Calculated properties

According to r2SCAN+rVV10, AgBaTeF [No. 129] has a mean atomic volume of 24.5 Å³ per atom.

At the r2SCAN+D4 level, MoO3 [R3m] shows a mean atomic volume of 14.1 Å³ per atom. Experimentally, MoO3 (Pnma) has a volume of 12.68 Å³/atom (293 K, diffraction).

According to r2SCAN meta-GGA, NaAgAs2S4 [P1] has a mean atomic volume of 21.9 Å³ per atom.

According to r2SCAN meta-GGA, YMgPb [No. 194] has a mean atomic volume of 25.7 Å³ per atom.

At the r2SCAN meta-GGA level, LiPd [No. 166] shows a mean atomic volume of 13.7 Å³ per atom. Experiment gives LiPd (P-6m2) a volume of 13.76 Å³/atom (diffraction).

According to r2SCAN meta-GGA, SrCuSi [No. 194] has an intrinsic resistivity at 300 K of 22.3 micro-ohm cm.

At the r2SCAN meta-GGA level, Ir₂CoAl [No. 225] shows a volumetric mass density of 14.81 g cm⁻³, a crystal binding energy relative to isolated atoms of 6.08 eV atom⁻¹ and a DOS at EF of 1.215 per eV per atom.

At the r2SCAN+rVV10 level, Na₂Be₃Al₂F₁₄ [No. 1] shows a min. optical phonon freq. (Γ point) of 41 cm^-1 and a highest optical phonon frequency for q → 0 including the nonanalytic term of 1009 cm^-1.

At the r2SCAN with spin-orbit coupling level, BiCl3 [R32] shows an Eg (r2SCAN+SOC) of 1.52 eV.

At the a learned potential, Reuss's bound at 300 K, on a structure that the potential relaxed and DFT didn't level, Tb₂Pd₂In [No. 71] shows a MLIP-predicted bulk modulus (Reuss average) at room temperature of 92.8 GPa.

At the r2SCAN+rVV10 level, LiSrAs [No. 62] shows a hole effective mass in the heaviest direction of 0.97 m_e, an energy separation between the highest and second-highest valence bands at the VBM k-point of 0.11 eV, a closest approach in energy of the next band to the lowest conduction band in the vicinity of the CBM of 0.39 eV, a smallest separation ΔE_min to the next band for near-edge hole states of 0.05 eV and an average effective mass of the heavier carrier of 0.49 m_e.

According to HSE06 hybrid DFT, LiCaAs [No. 62] has a net spin moment of 0.00 μB/atom.

According to r2SCAN meta-GGA, LiYMo₂O₈ (lithium yttrium molybdate) [No. 2] has a mean atomic volume of 13.0 Å³ per atom. Experimentally, LiYMo2O8 (P-1) has a volume of 13.00 Å³/atom (diffraction).

At the r2SCAN meta-GGA level, LiSnBr₃ [No. 161] (remark: without LO-TO splitting) shows a highest-frequency Γ mode without LO–TO splitting of 253 cm^-1.

At the r2SCAN meta-GGA level, Na₂BaUOS₄ [No. 44] (remark: without LO-TO splitting) shows a highest-frequency Γ mode without LO–TO splitting of 384 cm^-1.

According to r2SCAN meta-GGA, K₃Tl₃As₂ [No. 65] has an E_f of -0.25 eV atom⁻¹.

At the r2SCAN, for the best-conducting or the mean polarisation level, Y₂Pt₂Pb [No. 127] shows a lowest plasmon energy ħω_p (highest-conductivity or averaged polarization) of 10.44 eV.

According to optB86b-vdW, K₂InBrCl₂ [No. 71] has a volumetric mass density of 2.92 g cm⁻³.

At the r2SCAN meta-GGA level, Mg₂Hg₂In [No. 107] shows a solar absorptance of a flat surface of 14 %, a −ε1/ε2 at 250 nm of 3.98, a reflectance R at λ = 250 nm of 83 % and a luminous transmittance in daylight (10 nm film) of 17 %.

At the r2SCAN meta-GGA level, A-site-ordered double perovskite BaSmMn₂O₆ [No. 123] shows an E_f of -2.79 eV atom⁻¹.

According to r2SCAN+rVV10, La₃Ir₂C₂Sb [No. 47] has a current spin polarization P (majority minus minority) of 0.0 %, a √⟨v_F²⟩ of 6.27 10⁵ m/s, an ωp,min over all directions of 1.89 eV, a product of bulk resistivity and electron mean free path of 14.1 10⁻¹⁶ Ω m², a ρ0λ along the optimal transport axis of 6.9 10⁻¹⁶ Ω m² and a ρ0λ along the worst transport axis of 80.4 10⁻¹⁶ Ω m².

According to r2SCAN+rVV10, Cu₂FeGaTe₄ [No. 82] has a volumetric mass density of 5.98 g cm⁻³, an E_compound − E_competing phases of 55 meV/atom and a crystal binding energy relative to isolated atoms of 3.45 eV atom⁻¹.

According to r2SCAN, for the best-conducting or the mean polarisation, ThMo2SiC [Cmcm] has a lowest plasmon energy ħω_p (highest-conductivity or averaged polarization) of 16.67 eV.

At the r2SCAN+rVV10 level, BeHI [No. 36] shows a mean atomic volume of 19.9 Å³ per atom.

According to vdW-DF-cx, demicheleite-(Br) (bismuth sulfobromide) [No. 62] has a volumetric mass density of 6.66 g cm⁻³ and an E_compound − E_competing phases of -33 meV/atom. As measured, BiSBr (Pnma) has a density of 6.83 g/cm³ (298 K, X-ray).

At the r2SCAN meta-GGA level, ZnPtF6 [R-3] shows a mean atomic volume of 12.3 Å³ per atom. In the lab, it shows a volume of 12.37 Å³/atom (diffraction).

According to r2SCAN meta-GGA, Rb₂NbO₃(OH) [No. 1] has a high-frequency dielectric constant ε∞ (r2SCAN) of 3.18.

According to r2SCAN meta-GGA, BaTeO₃ (barium tellurite) [No. 160] has a volumetric mass density of 5.92 g cm⁻³ and a crystal binding energy relative to isolated atoms of 4.55 eV atom⁻¹.

According to the Bethe-Salpeter equation (on r2SCAN's bands, from G0W0's gap), Föppl-structure lithium peroxide (gap: G0W0) has a computed optical gap (first bright exciton, based on the G₀W₀ band gap) of 4.05 eV.

According to r2SCAN meta-GGA, SbIO6 [R-3] has a net spin moment of 0.00 μB/atom.

According to r2SCAN with independent particles and HSE06's gap, CdSnSCl2 [Cmcm] (gap: HSE06, wavelength: 589, thickness: 500) has a polarization anisotropy of the absorption onset of 0.30 eV, an abs. coeff. (589 nm) of 0.00 per μm, a high-frequency dielectric constant ε∞ in the independent-particle approximation of 4.95 and an Abbe number (νd) of 15.8.

At the r2SCAN+rVV10 level, TlLuW₂O₈ [No. 164] shows an E_f of -2.51 eV atom⁻¹.